DFT results

W5Ag3 (C2/m) by EAM (force field) (remark: without LO-TO splitting) → highest phonon wavenumber at q = 0 (without LO–TO splitting) 214 cm-1
Sn3SeTe2 (P-3m1), +0.5% [0001] uniaxial strain by AM05 (remark: without LO-TO splitting) → highest phonon wavenumber at q = 0 (without LO–TO splitting) 145 cm-1
Ti3Mo2C2N3 (R3m) by PET-OMat-S (machine-learned potential) (remark: without LO-TO splitting) → highest phonon wavenumber at q = 0 (without LO–TO splitting) 661 cm-1
Mg3Zn3S4Se2 (P3m1) by PET-MAD-S 1.6 (machine-learned potential) (remark: without LO-TO splitting) → highest phonon wavenumber at q = 0 (without LO–TO splitting) 399 cm-1
Sc2HfIn (P4/mmm) by PET-OMat-S (machine-learned potential) (remark: without LO-TO splitting) → highest phonon wavenumber at q = 0 (without LO–TO splitting) 196 cm-1
Mo8Ni (I4/mmm) by MACE-MPA-0 (machine-learned potential) (remark: without LO-TO splitting) → highest phonon wavenumber at q = 0 (without LO–TO splitting) 211 cm-1
C18H10F3NO6S4 (P-1), pressurized to 3 GPa by PET-OMat-S+D3(BJ) (machine-learned potential) (remark: without LO-TO splitting) → highest phonon wavenumber at q = 0 (without LO–TO splitting) 3176 cm-1
Sc4SnSe3 (Cmmm) by DFT-PBEsol (remark: without LO-TO splitting) → highest phonon wavenumber at q = 0 (without LO–TO splitting) 264 cm-1
Rb2Se5 (C2/m) by WC (remark: without LO-TO splitting) → highest phonon wavenumber at q = 0 (without LO–TO splitting) 233 cm-1
Ti2Al3Ru3 (R-3m) by DFT-PBEsol (remark: without LO-TO splitting) → highest phonon wavenumber at q = 0 (without LO–TO splitting) 376 cm-1
Ce3ZnN (P4/mmm) by SevenNet-0 (machine-learned potential) (remark: doubtful: it relaxed to a cell whose proportions differ from the given one's by over 8%; without LO-TO splitting) → highest phonon wavenumber at q = 0 (without LO–TO splitting) 432 cm-1
ordered Cd0.2Hg0.4Zn0.4Te (R3m) by Stillinger-Weber (force field) (remark: without LO-TO splitting) → highest phonon wavenumber at q = 0 (without LO–TO splitting) 267 cm-1
C18H4Cl4As4S4 (P-1), pressurized to 2 GPa by rVV10 (remark: without LO-TO splitting) → highest phonon wavenumber at q = 0 (without LO–TO splitting) 3127 cm-1
Nb2CSb MAX phase by DFT-HSE06 (remark: without LO-TO splitting) → highest phonon wavenumber at q = 0 (without LO–TO splitting) 615 cm-1
Be2Mg3Se2Te3 (R3m) by PET-OMat-S (machine-learned potential) (remark: without LO-TO splitting) → highest phonon wavenumber at q = 0 (without LO–TO splitting) 475 cm-1
LaMnSbO6 (P312) by PET-OMat-S (machine-learned potential) (remark: without LO-TO splitting) → highest phonon wavenumber at q = 0 (without LO–TO splitting) 651 cm-1
C4H12Br4FeP (F-43m), +2% biaxial strain in (001), no Poisson relaxation by SevenNet-l3i5+D3(BJ) (machine-learned potential) (remark: without LO-TO splitting) → highest phonon wavenumber at q = 0 (without LO–TO splitting) 3045 cm-1
BaNbSbO6 (P312) by PET-OMAD-S (machine-learned potential) (remark: without LO-TO splitting) → highest phonon wavenumber at q = 0 (without LO–TO splitting) 678 cm-1
ordered Hg0.2Cd0.8S (I-4) by PET-OMat-S+D3(BJ) (machine-learned potential) (remark: without LO-TO splitting) → highest phonon wavenumber at q = 0 (without LO–TO splitting) 290 cm-1
RbLiWO4 (P63) by DFT-PBEsol (remark: without LO-TO splitting) → highest phonon wavenumber at q = 0 (without LO–TO splitting) 947 cm-1
Li4UO5 (I4/m) by N12 (remark: without LO-TO splitting) → highest phonon wavenumber at q = 0 (without LO–TO splitting) 715 cm-1
TiNbRh6Ga4 (Cmmm) by DFT-PBEsol (remark: without LO-TO splitting) → highest phonon wavenumber at q = 0 (without LO–TO splitting) 272 cm-1
cubic perovskite BaTiO3, under +3% shear between [001] and [110] by DFT-PBEsol (remark: without LO-TO splitting) → highest phonon wavenumber at q = 0 (without LO–TO splitting) 480 cm-1 [expt.: unstrained BaTiO3 (P4mm): highest zone-centre phonon 515 cm⁻¹ (single crystal, Raman)]
BaMg5Au2 (Immm) by MACE-MPA-0 (machine-learned potential) (remark: without LO-TO splitting) → highest phonon wavenumber at q = 0 (without LO–TO splitting) 281 cm-1
HfPd2In (P4/mmm), -1.5% [100] uniaxial strain by PET-OMat-S (machine-learned potential) (remark: without LO-TO splitting) → highest phonon wavenumber at q = 0 (without LO–TO splitting) 149 cm-1
B3N2As (R32) by rVV10 (remark: without LO-TO splitting) → highest phonon wavenumber at q = 0 (without LO–TO splitting) 1220 cm-1
CrPt9Au2 (P4/mmm) by DFT-r2SCAN (remark: doubtful; without LO-TO splitting) → highest phonon wavenumber at q = 0 (without LO–TO splitting) 220 cm-1
Sc5SbTe4 (Immm) by PET-MAD-S 1.6 (machine-learned potential) (remark: without LO-TO splitting) → highest phonon wavenumber at q = 0 (without LO–TO splitting) 211 cm-1
delafossite AgInO2 (R-3m) by MACE-MPA-0 (machine-learned potential) (remark: without LO-TO splitting) → highest phonon wavenumber at q = 0 (without LO–TO splitting) 522 cm-1 [expt.: highest zone-centre phonon 614 cm⁻¹ (3-layer polytype, powder, Raman)]
C6H6Ga2F2O4 (P-1) by r2SCAN+D4 (remark: without LO-TO splitting) → highest phonon wavenumber at q = 0 (without LO–TO splitting) 3523 cm-1
Ba2BiNbO6 (C2/m) by MACE-MPA-0 (machine-learned potential) (remark: without LO-TO splitting) → highest phonon wavenumber at q = 0 (without LO–TO splitting) 704 cm-1
Zr3B2 (P4/mbm) by PET-OMat-S (machine-learned potential) (remark: without LO-TO splitting) → highest phonon wavenumber at q = 0 (without LO–TO splitting) 637 cm-1